Simulation summary

Ni₂Te (P4/nmm, No. 129), spin-unpolarized; r²SCAN+rVV10; calculated band gap 0.00 eV
VFe₆Ge (R3m, No. 160); r²SCAN; bulk modulus 159 GPa
FeNb₂O₆ (iron(II) niobate) (Pbcn, No. 60); r²SCAN+U; volume 11.6 Å³ per atom [observed: volume = 11.43 Å³/atom (diffraction)]
Sn₆Te₅ (C2/m, No. 12); r²SCAN+rVV10; volume 31.0 Å³ per atom
TbWC₂ (Pnma, No. 62); r²SCAN, for the best-conducting or the mean polarisation (remark: above a zero of ε1 at 1.22 eV that is too damped to count); energy of the lowest plasmon for the best-conducting or the mean polarisation 17.05 eV
orthorhombic SrNi₂P₂, (103) facet, spin-unpolarized; r²SCAN; surface energy 0.76 J/m²
MgAl₂SnAs₄ (I-42m, No. 121), (102) facet; r²SCAN+rVV10; surface energy 0.86 J/m²
ZrCo4Al (F-43m); r²SCAN; volume 13.0 Å³ per atom
Th₅SbTe₄ (I4/m, No. 87); r²SCAN+rVV10; net magnetic moment 0.00 μB per atom
AgCuGa2Se4 (I-4); r²SCAN; net magnetic moment 0.00 μB per atom
YAuSi (P6₃/mmc, No. 194); Meep, on r²SCAN; wire-grid extinction ratio at 248 nm 32.9 dB; wire-grid transmittance at 248 nm 45 %
Fe₃GaGe₂ (P6/mmm, No. 191); r²SCAN; volume 14.5 Å³ per atom
Ba3NF3 (Pm-3m); r²SCAN; density 4.77 g/cm³; energy above competing phases 131 meV/atom; cohesive energy 4.70 eV/atom
Tl₂Zr(BO₃)₂ (R-3m, No. 166); optB86b-vdW; volume 14.2 Å³ per atom
La₄Cu₃MoO₁₂ (P2₁/m, No. 11); r²SCAN+U; free path beyond which half of the heat is carried at 300 K by the Boltzmann equation in r2SCAN+U 23.4 nm; share of the heat-carrying phonons' scattering that is by four-phonon collisions at 300 K by the Boltzmann equation in r2SCAN+U 17.0 %
Mg₅SbI₄ (I4/m, No. 87); r²SCAN+rVV10; bulk modulus 26 GPa